Calculated properties

[rev-vdW-DF2] PtSeTe (space group P3m1): mean density of states in a window of roughly ±0.2 eV centred on E_F = 0.348 states/eV per atom
[SCAN] rock-salt CrN (space group Fm-3m, #225) (remark: not the ground state): mean density of states in a window of roughly ±0.2 eV centred on E_F = 0.185 states/eV per atom, mean Fermi velocity ⟨v_F⟩ = 2.905 10⁵ m/s, spin polarization P close to the Fermi level = 61.77 %, maximum spin magnetic moment on a single atom = 2.810 μ_B [expt.: ordered moment = 2.4 μB (for Cr, in the orthorhombic phase below the Néel point, by neutron diffraction)]
[PBE] Hf2Ta2NbC5 (space group R-3m, #166), +2% biaxial strain in (0001), no Poisson relaxation: mean density of states in a window of roughly ±0.2 eV centred on E_F = 0.261 states/eV per atom, E_strained − E_unstrained = 19.57 meV/atom, half-trace of the in-plane stress tensor (compression negative) = 12.97 GPa
[PBE] Co2Ni2GeSi3 (space group Pm, #6), +2% uniaxial strain parallel to [001]: mean density of states in a window of roughly ±0.2 eV centred on E_F = 0.354 states/eV per atom